First-principles data

In₂GaAlP₃Sb (#8) (under biaxial strain of +2% in the (001) plane, other dimensions fixed) was studied in PET-OMAD-S (machine-learned potential) (remark: without LO-TO splitting), where its highest optical phonon frequency at Γ equals 358 cm⁻¹.
Within hybrid DFT (HSE06), AgCd₂InS₄ (#121) (under 3 GPa) (remark: without LO-TO splitting) is found to have a highest optical phonon frequency at Γ of 334 cm⁻¹.
Within MACE-MPA-0 (machine-learned potential), Sc₂Zr₂Ag (#139) (remark: without LO-TO splitting) is found to have a highest optical phonon frequency at Γ of 158 cm⁻¹.
Within BLYP+D3(BJ), Na₂CsNbO₄ (#121) (under biaxial strain of -3% in the (001) plane, other dimensions fixed) (remark: without LO-TO splitting) is found to have a highest optical phonon frequency at Γ of 805 cm⁻¹.
Within PET-OMat-S (machine-learned potential), TaHfWMo (P4mm) (remark: without LO-TO splitting) is found to have a highest optical phonon frequency at Γ of 196 cm⁻¹.
Within PBEsol+D3(BJ), InAl₃As₄ (#25) (remark: without LO-TO splitting) is found to have a highest optical phonon frequency at Γ of 385 cm⁻¹.
PbSiO4 (C2221) was studied in DFT-PBEsol (remark: without LO-TO splitting), where its highest optical phonon frequency at Γ equals 973 cm⁻¹.
Within DFT (LDA), Ar (#223) (remark: without LO-TO splitting) is found to have a highest optical phonon frequency at Γ of 141 cm⁻¹.
VMnF6 (R-3) was studied in PET-OMat-S (machine-learned potential) (remark: not the ground state; without LO-TO splitting), where its highest optical phonon frequency at Γ equals 575 cm⁻¹.
K₃AgZn₂Se₄ (#8) was studied in DFT-PBEsol (remark: without LO-TO splitting), where its highest optical phonon frequency at Γ equals 242 cm⁻¹.
Within DFT-PBEsol, Hg₄SSeTe₂ (#156) (remark: without LO-TO splitting) is found to have a highest optical phonon frequency at Γ of 232 cm⁻¹.
Within PET-OMAD-S (machine-learned potential), VSi (#62) (remark: without LO-TO splitting) is found to have a highest optical phonon frequency at Γ of 481 cm⁻¹.
Within DFT (r2SCAN), CsMg4PAs2 (P4/mmm) (remark: without LO-TO splitting) is found to have a highest optical phonon frequency at Γ of 326 cm⁻¹.
Within MACE-MPA-0 (machine-learned potential), AuBO₂ (#12) (in the AgBO₂ lattice) (remark: without LO-TO splitting) is found to have a highest optical phonon frequency at Γ of 1071 cm⁻¹.
Within DFT-PBEsol, Mg₂ScZrAu₂Ag₂ (#115) (remark: without LO-TO splitting) is found to have a highest optical phonon frequency at Γ of 263 cm⁻¹.
Within GAM, PbTe (#194) (-1.6% strain applied along the [11-20] axis) (remark: without LO-TO splitting) is found to have a highest optical phonon frequency at Γ of 96 cm⁻¹. In experiments on unstrained PbTe (rocksalt, Fm-3m), the highest zone-centre phonon is 25.81 cm⁻¹ (single crystal, 100 K, inelastic neutron scattering).